[HSE06] Hg2Zn3S2Te3 [Imm2], (100) surface plane, d_slab = 8.4 Å: computed band gap = 1.48 eV
[rMS-RPBEl] Ta2NbAl2, (100) film, about 14 Å thick (on the ordered crystal's own axes): computed band gap = 0.00 eV
[HSE06] Zr3AlN, film, in (110) orientation,, ≈10 Å thick, Al → Ga substitution at the outermost Al sites: computed band gap = 0.00 eV
[WC] Y6RuSb2 [P-62m], (10-10) surface plane, d_slab = 21.1 Å: computed band gap = 0.00 eV
[HSE06] AuCu2Ag [P4/mmm]: computed band gap = 0.00 eV
[HSE06] Cu8GaGe2 [Immm]: computed band gap = 0.00 eV
[HSE06] Fe2Rh3Cu [P-3m1], (10-10) surface plane, d_slab = 10.8 Å: computed band gap = 0.00 eV
[HSE06] Ca2PdAu [Fm-3m], (110) surface, 10.0 Å film: computed band gap = 0.00 eV
[PBEsol] InAl2PSb2 [P3m1], (11-20) surface, 10.7 Å film: computed band gap = 0.54 eV
[r²SCAN] CdZn4S5 [Imm2]: computed band gap = 2.31 eV [experiment: CdZn4S5 (alloy, F-43m): band gap = 3.25 eV (film, 190 nm, optical absorption)]
[HSE06] Ta3Mo2Fe [P4/mmm], (101) surface, 9.0 Å film: computed band gap = 0.00 eV
[PBEsol] GaAl2As3 [P3m1], (11-20) surface, 8.0 Å film: computed band gap = 1.01 eV
[r²SCAN] InGa3Al2As2Sb4 [P1]: computed band gap = 0.67 eV
[HSE06+D3(BJ)] V2CAs2 [R-3m]: computed band gap = 0.00 eV
[HSE06] Mg4YAg [Pmma], (001) surface, 7.6 Å film: computed band gap = 0.00 eV
[r²SCAN] Sr8Ir4CoPt3 [R3m]: computed band gap = 0.00 eV
[PBEsol+DMFT] TiVCoAl [F-43m]: computed band gap = 0.47 eV
[PBEsol] NiAgCu4 [P-3m1], (10-10) surface, 4.5 Å film: computed band gap = 0.00 eV
[r²SCAN] YScAgCu [F-43m], (110) surface, 4.8 Å film: computed band gap = 0.00 eV
[rev-vdW-DF2] Hf4MoPd [P4/mmm]: computed band gap = 0.00 eV
[HSE06] In2Al2AsSb3 [P1], (010) surface plane, d_slab = 6.6 Å: computed band gap = 0.66 eV
[HSE06] CaIn2Ir4Ge4 [I-42m]: computed band gap = 0.33 eV
[HSE03] TiRu3Al2, (010) film, about 13 Å thick ({110} on the underlying cubic axes), with Ga for the outermost Al: computed band gap = 0.00 eV
[HSE06] RhAg2F8 [C2/m] (remark: doubtful): computed band gap = 0.54 eV